Calculated properties

* AlB2-type chromium diboride, no spin: DFT (r2SCAN) volume 7 Å^3/atom; vs expt.: CrB2 (P6/mmm): volume 7.82 Å³/atom (diffraction)
* Y3HfPt4PbBi3 in P-43m, temperature: 300, doping: 20: DFT (r2SCAN) calculated signed energy gap Eg including SOC (negative for overlapping bands) 0.00 eV
* Mn(O2)(OH)2·4H2O in C2/c: HSE06+D3 total magnetic moment per atom 0.0 μ_B/atom
* La13Ti10OsO42 in R3: r²SCAN+U largest atom-resolved magnetic moment 1.25 μB, saturation magnetisation μ_0M_s 0.00 T, ferromagnetic stabilization energy relative to the lowest competing magnetic order -57 meV per magnetic atom
* Bi2NiSiS6 in P21/c: r²SCAN+rVV10 total magnetic moment per atom 0.0 μ_B/atom
* Ba4Mo2TcO12 in R-3m: hybrid DFT (HSE06) formation energy from the elements -2.5 eV/atom
* pyrochlore Lu2V2O7 in Fd-3m: DFT (r2SCAN) formation energy from the elements -3.2 eV/atom
* Bi3GaSe6 in C2/m: r²SCAN+rVV10 theoretical density 6.74 g cm⁻³, E_coh per atom 3.16 eV/atom
* LaLuGa2O6 in C2/c: DFT (r2SCAN) calculated band gap 4.2 eV
* Cs2ErInBr6 in Fm-3m: r²SCAN+rVV10 volume 40 Å^3/atom
* Sc4Mg3Ag3 in P21/m: DFT (r2SCAN) formation energy from the elements -0.2 eV/atom
* DyPtAu in I4mm: DFT (r2SCAN) B0 121 GPa